Al₃As₂Sb in I-4m2, #119, ε_[001] = -0.75%, uniaxial
functional: DFT-PBE
volume per atom: 25.6 Å3/atom

Rb2PbO3 in Cmcm
functional: DFT-PBEsol
enthalpy of formation: -1.28 eV/atom

WMoO₄ in Cm, #8, pressure: 4.5 GPa
functional: GW (G0W0 from PBE)
computed VBM–CBM gap: 1.46 eV

TaRuCo2 in P4/mmm
functional: DFT (LDA)
enthalpy of formation: -0.29 eV/atom

GeSi₅ in C2/m, #12
functional: GFN1-xTB (tight binding)
volume per atom: 22.4 Å3/atom

CuAu-type InGaAs₂
functional: DFT-PBE
volume per atom: 26.6 Å3/atom

NbMoN₂ in P-6m2, #187, pressure: 2.5 GPa
functional: DFT-PBEsol
lowest Γ-point phonon frequency excluding acoustic modes (imaginary reported as negative): 188.1 cm⁻¹

AlGaPN in Pm, #6
functional: HSE06@PBE
remark: doubtful: the step to a band edge, which was taken from another method's bands, may not hold here
computed VBM–CBM gap: 0.87 eV

Si in I-43m, +2.4% uniaxial strain along [001]
functional: GLLB-SC
computed VBM–CBM gap: 2.06 eV
expt.: unstrained Si (adamantine, Fd-3m): band gap 1.12 eV (300 K)

SnSi2Ge3 in Cc
functional: DFT (r2SCAN)
volume per atom: 23.5 Å3/atom

WMoS₄ in P-3m1, #164
functional: GFN1-xTB (tight binding)
remark: doubtful: it relaxed to a cell whose proportions differ from the given one's by over 8%
G_H: 30.90 GPa
isotropic Young's modulus in the Voigt–Reuss–Hill (VRH) scheme: 78.89 GPa
C11: 178.0 GPa
C12: 40.67 GPa
C13: 13.35 GPa

Sn₃HfO₈ in Cmmm, #65
functional: hybrid DFT (HSE06)
computed VBM–CBM gap: 3.25 eV

PdAg₂ZnAl₄ in Amm2, #38, (010) plane strained biaxially by +0.8%
functional: PET-MAD-S 1.6 (machine-learned potential)
volume per atom: 16.0 Å3/atom

Ga₄Se₃S, freestanding sheet
functional: DFT-PBE
remark: doubtful
harmonic average of the effective mass of holes over crystal directions: 2.717 mₑ

SrTiO₃ (strontium titanium oxide) in Imma, #74, ε_[100] = -0.5%, uniaxial
functional: DFT-PBEsol
volume per atom: 11.8 Å3/atom
expt.: unstrained SrTiO3 (Pm-3m): volume 11.91 Å³/atom (diffraction)

LuCuSn in P6₃mc, #186
functional: vdW-DF-C09
electronic DOS in a window of about ±0.2 eV centered on the Fermi energy: 0.157 states/eV per atom